Computed values

| formula | space group | system | method | result | expt. |
|---|---|---|---|---|---|
| Ti4CdC3 | P63/mmc | - | PET-OMAD-S (machine-learned potential) | mean atomic volume 12 A^3/atom | - |
| PbMgSSe | R3m | R3m order with 25% unlike pairs | HSE06 hybrid DFT | heat of formation -1.0 eV/atom | - |
| Zn5Ir6Al | Immm | -2% uniaxial strain along [100] | SevenNet-0 (machine-learned potential) | strain energy E_s 2.328 meV atom⁻¹; stress along the uniaxial loading direction (positive for tension) -3.124 GPa | - |
| cubic TiS2 | - | ε_[001] = -2.4%, uniaxial | r²SCAN-L | mean atomic volume 19 A^3/atom | unstrained TiS2 (C2/m): volume = 39.12 Å³/atom (diffraction) |